Rb3FeS3 (P-62m) | DFT (PBE) | magnetic moment: 0.58 μB/atom
NaCr3O8 (C2/m) | DFT (r2SCAN) | density: 3.25 g/cm³ | energy above competing phases: -34 meV/atom | cohesive energy: 4.88 eV/atom
tetragonal FeGa2Se4 (I-4, no. 82) | DFT (r2SCAN) | largest atomic moment: 3.35 μB | magnetisation: 0.00 T | lead of parallel spins over the best other order: -5 meV per magnetic atom
perovskite lanthanum scandate | DFT (r2SCAN) | shear modulus: 86 GPa | Young's modulus: 221 GPa
MgVI4 (R-3m) | r2SCAN+rVV10 (remark: the magnetic order is undecided) | largest atomic moment: 2.70 μB | magnetisation: 0.18 T | lead of parallel spins over the best other order: 0.0 meV per magnetic atom
cubic BeH5Li3 (Fm-3m, no. 225) | DFT (r2SCAN) | volume: 8.5 Å³/atom
monoclinic LuS2 (P21/c, no. 14) | DFT (r2SCAN) | magnetic moment: 0.00 μB/atom
tetragonal AlV4 (I4/mmm, no. 139) | DFT (r2SCAN) | magnetic moment: 0.00 μB/atom
rhombohedral In4Pd5Tb (R-3m, no. 166) | DFT (PBE) | density: 10.19 g/cm³ | energy above competing phases: 18 meV/atom | states at Fermi level: 0.38 per eV per atom
In2Si2O7 (C2/m) | hybrid DFT (HSE06) | formation energy: -2.35 eV/atom
Rb2SiTeO6 (P-31c) | r2SCAN+rVV10 | density: 4.84 g/cm³ | energy above competing phases: 93 meV/atom | cohesive energy: 4.55 eV/atom
monoclinic ordered Zr1.5Ti0.5S3 (C2/m, no. 12) | DFT (r2SCAN) | density: 4.31 g/cm³ | energy above competing phases: 17 meV/atom | cohesive energy: 5.74 eV/atom | states at Fermi level: 0.45 per eV per atom
tetragonal CdF6K2Mg (P4/mmm, no. 123) | DFT (r2SCAN) | volume: 14.7 Å³/atom
orthorhombic Ag2S (silver sulfide) (Cmcm, no. 63) | DFT (r2SCAN) | theoretical band gap: 1.49 eV [observed: Ag2S (P21/c): band gap = 1.14 eV]
triclinic Br4ClSb (P-1, no. 2) | r2SCAN+D4 | formation energy: -0.53 eV/atom
orthorhombic CaCrLaO4 (Aem2, no. 39) | DFT (r2SCAN) | theoretical least direct gap: 2.62 eV
trigonal Pd3Sb2Sn7 (P3m1, no. 156) | DFT (PBE) | volume: 25.2 Å³/atom
NaC9 (Cmmm) | r2SCAN+rVV10 | density: 2.04 g/cm³ | energy above competing phases: 34 meV/atom | cohesive energy: 7.02 eV/atom | states at Fermi level: 0.20 per eV per atom
BiFeO3 (Pcca) | r2SCAN+U | bulk modulus: 80 GPa [observed: BiFeO3 (R3c): bulk modulus = 100 GPa (powder, synchrotron XRD in a diamond anvil cell at room temperature)]
tetragonal CsCuH4 (P4/mmm, no. 123) | diffusion Monte Carlo on cohesion (with LDA's fixed nodes) | cohesive energy by diffusion Monte Carlo: 2.09 eV per atom
NbSe2 (P63/mmc) | vdW-DF-cx | volume: 21.0 Å³/atom [observed: volume = 21.44 Å³/atom (diffraction)]
CaLuPd6Ge (P21/m) | DFT (PBEsol) | magnetic moment: 0.00 μB/atom
orthorhombic TaO2Cl (tantalum dioxychloride) (Cmcm, no. 63) | r2SCAN+rVV10 | bulk modulus: 67 GPa
Cs3RbTe4 (Pmc21) | r2SCAN+rVV10 | magnetic moment: 0.00 μB/atom